We ran DFT (LDA) on a sheet of WMoSe4 (Pmmn) (2 layers) and found that its hole mass (harmonic mean over directions) is 1.377 m_e.
When a (11-20)-oriented surface of trigonal TiW2 (P-3m1) (11.1 Å thick film) is calculated with PW91, the density of states within about 0.2 eV of the Fermi level is 1.052 states/eV per atom.
We ran DFT (PBE) on cubic Co4LaSc3Te4 (P-43m) and found that its density is 7.090 g/cm³, its mean distance to the nearest neighbour is 2.660 Å, its lattice constant a is 6.205 Å, its mean distance from Sc to its 4 nearest neighbours is 2.660 Å and its mean distance from La to its 4 nearest neighbours is 2.769 Å.
We ran hybrid DFT (HSE06) on rhombohedral Bi2GeSe2Te2 (R3m) and found that its calculated smallest direct gap is 0.876 eV.
When tetragonal CNNbTi (P4/mmm) is calculated with PET-OMat-S (machine-learned potential), the bulk modulus is 274 GPa.
When Ga2CS (P3m1) (under +2% of biaxial strain in the (0001) plane (on the ordered crystal's own axes)) is calculated with PBE+D3, the calculated widest gap near the Fermi level is 0.979 eV and the calculated gap between filled and empty levels is 0.979 eV.
We ran DFT (PBE) on fluorite-type In2Pt and found that its lattice constant a is 6.460 Å, its density is 10.46 g/cm³, its mean distance to the nearest neighbour is 2.797 Å and its shortest distance between two atoms is 2.797 Å. Experimentally, it has a = 6.35 Å (C1 (fluorite or antifluorite type)) and a density of 10.94 g/cm³ (damiaoite, given as specific gravity).
We ran PW91 on a (0 1 0)-oriented surface of orthorhombic IrO4Rh (Cmmm) (9.7 Å thick film) (remark: doubtful: it includes the strain energy of another functional's geometry) and found that its surface energy is 1.22 J/m2.
We ran DFT (r2SCAN) on the neutral In vacancy (V_{In}) (site 3 of 3) in trigonal AlAs6Ga2In3 (P3m1) (36-atom supercell, referenced to the pure elements) (remark: doubtful: it includes the strain energy of another functional's geometry) and found that its formation energy is 3.40 eV.
When a (1 0 0)-oriented surface of D022 Al3Ti (3.8 Å thick film) is calculated with DFT (PBE), the density of states within about 0.2 eV of the Fermi level is 1.061 states/eV per atom.
When the neutral O vacancy (V_{O}) (next to 1 Mn and 2 Si) in orthorhombic MnO4Si (Cmmm) (supercell size: 36 atoms) is calculated with DFT (PBE), the mean outward shift of the defect site's first shell of neighbours is 0.186 Å and the largest shift of a host atom is 0.360 Å.
We ran RPBE on a (0001)-oriented surface of trigonal CoIr2 (P-3m1) (12.7 Å thick film) (remark: doubtful: it includes the strain energy of another functional's geometry) and found that its surface energy is 1.58 J/m2.
We ran PBE0@PBE on the (100) surface of K2PtH4 (I4/mmm) (11.4 Å film) and found that its calculated band gap is 4.55 eV.
When trigonal Cr2N3PW2 (P3m1) is calculated with DFT (PBE), the density is 11.06 g/cm³, the mean distance to the nearest neighbour is 2.149 Å, the lattice constant a is 2.852 Å, the lattice constant c is 11.61 Å, the mean distance from N to its 6 nearest neighbours is 2.132 Å and the mean distance from P to its 6 nearest neighbours is 2.401 Å.
When a (1 0 0)-oriented surface of orthorhombic PtRu (Pmn21) (8.2 Å thick film) is calculated with DFT (PBEsol), the surface energy is 2.89 J/m2.
When HfO2 (Pca21) is calculated with DFT (PBEsol), the volume is 11.0 Å³/atom. In experiments on HfO2 (P21/c), the volume is 11.53 Å³/atom (diffraction).